1. LiCdAsS4 (#82): r2SCAN+rVV10 atomic volume 23.9 Å3/atom
2. Ag7Au5 (#25): r2SCAN atomic volume 17.4 Å3/atom
3. HfMoSi (#62): r2SCAN atomic volume 16.4 Å3/atom
4. Li2Mn5(PO4)4 (#2): r2SCAN+U atomic volume 12.2 Å3/atom
5. SrNi2AsN (#63): r2SCAN atomic volume 14.8 Å3/atom
6. Pd5Pt2Cu4 (#12): r2SCAN atomic volume 13.8 Å3/atom
7. La6ReO12 (R-3): r2SCAN atomic volume 16.0 Å3/atom
8. Rb4MgCdPb2 (C2/m): r2SCAN atomic volume 43.5 Å3/atom
9. TiW (#11): r2SCAN atomic volume 16.2 Å3/atom
10. C26H10F2N4Se2 (P-1): r2SCAN+rVV10 atomic volume 11.1 Å3/atom; vs experimental value: volume 11.88 Å³/atom (295 K, diffraction)
11. MnCo5 (P-62m): r2SCAN atomic volume 11.2 Å3/atom
12. Tm3B5O12 (Pmna): r2SCAN atomic volume 9.0 Å3/atom
13. Cs2RbAs2 (#15): r2SCAN+rVV10 atomic volume 39.8 Å3/atom
14. Pd3Zn2 (#123): r2SCAN atomic volume 14.1 Å3/atom
15. C22H14Cl2F4N6O2Zn (C2): r2SCAN+rVV10 atomic volume 10.7 Å3/atom
16. CaAu3Sn2 (#12): r2SCAN atomic volume 22.1 Å3/atom
17. BaCo2SbF8 (#2): r2SCAN+U atomic volume 15.5 Å3/atom
18. Ba3Gd(BO3)3 (R-3): r2SCAN atomic volume 14.6 Å3/atom
19. KLiOsBr6 (#163): r2SCAN+rVV10 atomic volume 30.3 Å3/atom
20. LaMgCu2Zn (#119): r2SCAN atomic volume 19.3 Å3/atom
21. HgAlSe2 (#140): r2SCAN+rVV10 atomic volume 24.5 Å3/atom
22. YPt9Al2 (#123): r2SCAN atomic volume 15.6 Å3/atom
23. LaTa2N4 (#63): r2SCAN atomic volume 12.4 Å3/atom
24. PbCr3S5 (C2/m): r2SCAN atomic volume 19.4 Å3/atom